DFT results

## Nb2RuCu in P4/mmm
DFT (r2SCAN) results
ρ: 9.601 g/cm3
average nearest-neighbour interatomic distance: 2.758 angstrom
lattice constant a: 3.987 angstrom
cell length c: 3.813 angstrom
average distance from the Cu site to its 12 nearest neighbors: 2.779 angstrom

## Ga1 Mg1 Ni1 Ru1 in F-43m, on the lattice of RuNiZnGa
DFT (PBEsol) results
remark: without LO-TO splitting
highest-frequency Γ mode without LO–TO splitting: 363 1/cm

## double perovskite Sr2AlTaO6, at 4 GPa
MACE-MPA-0 (machine-learned potential) results
atomic volume: 12 Å³/atom

## Si3 Sn1 in R3m, +1.6% biaxial strain in the (0001) plane
DFT (r2SCAN) results
atomic volume: 24 Å³/atom

## InGa5P3Sb3 in P3m1, at 1 GPa
DFT-LDA results
calculated VBM–CBM gap: 0.0 eV

## Ga4Se7S in P1
DFT (r2SCAN) results
highest phonon frequency at q = 0 for the cell used in the calculation: 390.7 1/cm
mixing energy relative to GaSe2 and GaS2 in the P1 structure: -3.890 meV atom⁻¹

## Cu3 N1 in Pm-3m, +1.6% biaxial strain in the (110) plane
MACE-MPA-0 (machine-learned potential) results
remark: without LO-TO splitting
highest-frequency Γ mode without LO–TO splitting: 602 1/cm
lab value: Cu3 N1 (cubic anti-ReO3, Pm-3m): highest zone-centre phonon = 629.1 cm⁻¹ (film, FTIR reflectivity and transmissivity)

## GeC in P-6m2, -2% biaxial strain in the (0001) plane
TM results
atomic volume: 12 Å³/atom

## KRhSe2 in R-3m
MACE-MPA-0 (machine-learned potential) results
Voigt–Reuss–Hill shear modulus: 25.84 GPa
Hill Young's modulus EH: 66.50 GPa
elastic stiffness constant C11: 103.8 GPa
elastic stiffness constant C12: 36.39 GPa
elastic stiffness constant C13: 31.33 GPa
elastic stiffness constant C33: 71.36 GPa

## C1 Ca2 Cd1 Ir1 in P4/mmm
DFT (PBEsol) results
remark: without LO-TO splitting
highest-frequency Γ mode without LO–TO splitting: 759 1/cm

## Cd2 O8 Sn3 in C2/m
DFT (PBEsol) results
remark: doubtful
hole effective mass mh* harmonically averaged over directions: 2.532 mₑ

## InAlSb2 in R3m, +0.75% biaxial strain in the (0001) plane
PET-OMAD-S (machine-learned potential) results
strain energy per atom: 1.061 meV atom⁻¹
average in-plane normal stress (+ tensile, − compressive): 0.741 GPa

## B1 Ga2 In2 N5 in I-4m2
DFT (r2SCAN) results
lowest Γ-point phonon frequency excluding acoustic modes (imaginary reported as negative): -338.8 1/cm

## Ge3 Pb1 Si3 Sn1 in Pm, -1.6% biaxial strain in the (001) plane
DFT (r2SCAN) results
atomic volume: 24 Å³/atom

## Cl6 Cs2 Ga1 Na1 in Fm-3m
DFT (PBEsol) results
remark: doubtful; without LO-TO splitting
highest-frequency Γ mode without LO–TO splitting: 288 1/cm

## Al7 Cu1 La2 in P4mm
hybrid DFT (HSE06) results
formation energy from the elements: -0.5 eV/atom

## MgPdInSn in P3m1
DFT (PBEsol) results
D(E) averaged from about 0.2 eV below to about 0.2 eV above EF: 0.357 states/eV per atom
average Fermi velocity: 8.418 10⁵ m/s
Voigt–Reuss–Hill shear modulus: 25.90 GPa
Hill Young's modulus EH: 68.53 GPa
elastic stiffness constant C11: 87.41 GPa
elastic stiffness constant C12: 50.46 GPa

## Mn1 Ni7 in Fm-3m, -2.25% biaxial strain in the (001) plane, other dimensions held
DFT (PBEsol) results
lowest Γ-point phonon frequency excluding acoustic modes (imaginary reported as negative): 150.6 1/cm

## C7 Hf5 Ti2 in R3m
PET-OMat-S+D3(BJ) (machine-learned potential) results
formation energy from the elements: -0.3 eV/atom

## Ir1 Rh2 V1 in P4/mmm
DFT (PBEsol) results
lowest Γ-point phonon frequency excluding acoustic modes (imaginary reported as negative): 124.4 1/cm
ab-plane electron-phonon resistivity at 300 K: 10.66 uOhm cm
phonon-limited resistivity along the c axis at 300 K: 9.944 uOhm cm
total EPC strength λ: 0.272
mean free path le of conduction electrons at 300 K: 10.53 nm

## Li3 Lu2 Pt3 Sc1 Sn3 in Imm2
DFT (r2SCAN) results
remark: doubtful
CBM effective mass: 1.17 mₑ

## Mo2 Ni1 Si2 in P4/mbm
PET-OMat-S (machine-learned potential) results
formation energy from the elements: -0.3 eV/atom

## SrMn2F6 in P-31m
hybrid DFT (HSE06) results
Voigt–Reuss–Hill shear modulus: 24.36 GPa
Hill Young's modulus EH: 64.90 GPa
elastic stiffness constant C11: 103.3 GPa
elastic stiffness constant C12: 56.51 GPa
elastic stiffness constant C13: 51.69 GPa
elastic stiffness constant C33: 69.39 GPa

## 1T-VTe2, +2.25% shear strain between [1-100] and [11-20]
r²SCAN+D3(BJ) results
remark: without LO-TO splitting
highest-frequency Γ mode without LO–TO splitting: 266 1/cm